## C in Fd-3m, at 4 GPa
GW (G₀W₀@PBE) results
calculated band gap: 5.5 eV
measured: C (diamond, Fd-3m) at ambient pressure: band gap 5.5 eV

## Y2ScInN4 in Cm
PBEsol results
remark: doubtful
mean electronic relative permittivity: 9.542
long-wavelength refractive index (mean over directions): 3.089

## orthorhombic YAlZrO$_5$ in Amm2, orthorhombic, pressurized to 6 GPa
LDA results
hole mass (harmonic mean over directions): 1.891 m_e

## tetragonal ordered Cd$_{0.5}$Zn$_{0.5}$SnSb$_2$ in I$\bar{4}$, tetragonal
PBE results
lattice constant a: 6.504 Å
lattice constant c: 13.01 Å
density: 5.444 g/cm³
mean distance to the nearest neighbour: 2.755 Å
shortest distance from Cd to its first shell of neighbours: 2.837 Å
longest distance from Cd to its first shell of neighbours: 2.837 Å